DFT results

* tetragonal NaLaIrO4 [I4mm]: GGA-PBEsol mean density of states in a window of roughly ±0.2 eV centred on E_F 0.515 states/eV per atom
* Cr [Im-3m]: r²SCAN mean density of states in a window of roughly ±0.2 eV centred on E_F 0.610 states/eV per atom, average band velocity magnitude at E_F 5.675 10⁵ m/s, ħω_p (directional average) 7.223 eV, product of resistivity and electron mean free path, averaged over directions 6.092 10⁻¹⁶ Ω m²
* tetragonal Sc2FeAlO6 [P4/mmm], P = 12 GPa: revTPSS mean density of states in a window of roughly ±0.2 eV centred on E_F 0.272 states/eV per atom, spin polarisation near the Fermi level -86.63 %, largest local magnetic moment (spin contribution) 0.968 Bohr magnetons
* orthorhombic NiGe, biaxially strained by -2% in the (010) plane: LDA mean density of states in a window of roughly ±0.2 eV centred on E_F 0.304 states/eV per atom
* hexagonal Mn2P [P-62m], spin-unpolarized: WC mean density of states in a window of roughly ±0.2 eV centred on E_F 1.144 states/eV per atom
* tetragonal Sr2HfNbO6 [P4/m]: r²SCAN mean density of states in a window of roughly ±0.2 eV centred on E_F 0.270 states/eV per atom
* TiNb [Cmmm]: GGA-PBEsol mean density of states in a window of roughly ±0.2 eV centred on E_F 1.721 states/eV per atom, average band velocity magnitude at E_F 3.574 10⁵ m/s
* Mo2N [I41/amd], -1% uniaxial strain along [001]: LDA mean density of states in a window of roughly ±0.2 eV centred on E_F 0.656 states/eV per atom, E(ε) − E(0) 1.212 meV/atom, axial stress under uniaxial loading (tensile positive) -3.192 GPa
* TaNbMo2P4 [P3m1]: AM05 mean density of states in a window of roughly ±0.2 eV centred on E_F 0.430 states/eV per atom
* RuAg [Cmmm], at 3 GPa: GGA-PBEsol mean density of states in a window of roughly ±0.2 eV centred on E_F 1.303 states/eV per atom, average band velocity magnitude at E_F 3.719 10⁵ m/s, spin polarisation near the Fermi level 2.68 %, largest local magnetic moment (spin contribution) 0.439 Bohr magnetons
* MnPtNi [P3m1]: GGA-PBEsol (remark: not the ground state; doubtful) mean density of states in a window of roughly ±0.2 eV centred on E_F 1.194 states/eV per atom
* cubic AgS [F-43m]: LDA mean density of states in a window of roughly ±0.2 eV centred on E_F 0.817 states/eV per atom, average band velocity magnitude at E_F 5.172 10⁵ m/s
* tetragonal ZrAgSiAs [P4/nmm]: GGA-PBEsol mean density of states in a window of roughly ±0.2 eV centred on E_F 0.222 states/eV per atom
* monoclinic AgCuPdSn [Pm], biaxially strained by -1.2% in the (100) plane: r²SCAN mean density of states in a window of roughly ±0.2 eV centred on E_F 0.332 states/eV per atom, E(ε) − E(0) 2.299 meV/atom, mean in-plane stress σ_∥ (positive = tensile) -1.853 GPa
* orthorhombic CoNiSi2 [Pmc21], biaxially strained by +3% in the (010) plane, cell otherwise fixed: GGA-PBE mean density of states in a window of roughly ±0.2 eV centred on E_F 0.378 states/eV per atom, mean in-plane stress σ_∥ (positive = tensile) 10.88 GPa
* rock-salt LaS [Fm-3m]: WC mean density of states in a window of roughly ±0.2 eV centred on E_F 0.554 states/eV per atom, average band velocity magnitude at E_F 7.204 10⁵ m/s, G_H 44.53 GPa, isotropic Young's modulus in the Voigt–Reuss–Hill (VRH) scheme 114.9 GPa, C11 223.5 GPa, C12 25.14 GPa
* PbGeCTe, nanosheet: LDA mean density of states in a window of roughly ±0.2 eV centred on E_F 0.206 states/eV per atom
* NbNi3 [Pmmn], -1.2% biaxial strain in the (010) plane: GGA-PBEsol mean density of states in a window of roughly ±0.2 eV centred on E_F 0.656 states/eV per atom, E(ε) − E(0) 5.090 meV/atom, mean in-plane stress σ_∥ (positive = tensile) -5.265 GPa
* rhombohedral Ta3MoO6 [R3], -0.5% [0001] uniaxial strain: GGA-PBEsol mean density of states in a window of roughly ±0.2 eV centred on E_F 0.537 states/eV per atom, E(ε) − E(0) 0.337 meV/atom, axial stress under uniaxial loading (tensile positive) -1.660 GPa
* tetragonal NaHgP [P4/nmm]: GGA-PBEsol (remark: doubtful) mean density of states in a window of roughly ±0.2 eV centred on E_F 0.074 states/eV per atom
* IrPdSi2 [Pmc21], on the lattice of IrNiSi2: r²SCAN mean density of states in a window of roughly ±0.2 eV centred on E_F 0.216 states/eV per atom
* β-MoGe2: r²SCAN mean density of states in a window of roughly ±0.2 eV centred on E_F 0.154 states/eV per atom, average band velocity magnitude at E_F 4.164 10⁵ m/s
* double perovskite BaLaMn2O6, ferromagnetic (001) sheets with alternating magnetization: LDA mean density of states in a window of roughly ±0.2 eV centred on E_F 0.120 states/eV per atom, largest local magnetic moment (spin contribution) 2.709 Bohr magnetons
* Au: LDA mean density of states in a window of roughly ±0.2 eV centred on E_F 0.279 states/eV per atom, average band velocity magnitude at E_F 13.46 10⁵ m/s, G_H 25.33 GPa, isotropic Young's modulus in the Voigt–Reuss–Hill (VRH) scheme 72.88 GPa, C11 215.7 GPa, C12 188.2 GPa [lab value: shear modulus 27.6 GPa, Young's modulus 79 GPa, C11 186 GPa (fcc), C12 164 GPa (single crystal, 298 K, adiabatic)]
* rhombohedral HfWCSi [R3m], +2% [1-100] uniaxial strain: GGA-PBEsol mean density of states in a window of roughly ±0.2 eV centred on E_F 0.340 states/eV per atom, average band velocity magnitude at E_F 3.838 10⁵ m/s, E(ε) − E(0) 3.149 meV/atom, axial stress under uniaxial loading (tensile positive) 3.755 GPa
* Ti2NbVSi4 [Pmmm], -1.5% biaxial strain in the (001) plane: PBE+SOC mean density of states in a window of roughly ±0.2 eV centred on E_F 0.602 states/eV per atom
* Fe2ZrSi2 [I4/mmm], -1.2% biaxial strain in the (001) plane: rev-vdW-DF2 mean density of states in a window of roughly ±0.2 eV centred on E_F 0.824 states/eV per atom, mean in-plane stress σ_∥ (positive = tensile) -3.199 GPa
* orthorhombic SrTiNi2Zn [Amm2], biaxially strained by +2% in the (001) plane: rSCAN mean density of states in a window of roughly ±0.2 eV centred on E_F 0.845 states/eV per atom
* IrO2 [P42/mnm]: GGA-PBEsol mean density of states in a window of roughly ±0.2 eV centred on E_F 0.483 states/eV per atom, relative energy E_rel (reference: Pa-3 structure) -69.23 meV/atom
* rhombohedral HfZr2Ti2N5 [R3m]: LAK mean density of states in a window of roughly ±0.2 eV centred on E_F 0.358 states/eV per atom
* PtSi [P63mc]: GGA-PBE mean density of states in a window of roughly ±0.2 eV centred on E_F 0.306 states/eV per atom, average band velocity magnitude at E_F 9.637 10⁵ m/s
* body-centered cubic Ni: r²SCAN mean density of states in a window of roughly ±0.2 eV centred on E_F 1.144 states/eV per atom, average band velocity magnitude at E_F 3.751 10⁵ m/s, spin polarisation near the Fermi level -73.23 %, largest local magnetic moment (spin contribution) 0.645 Bohr magnetons [lab value: Ni (fcc, Fm-3m): ordered moment 0.6 μB (for Ni, 0 K, neutron diffraction)]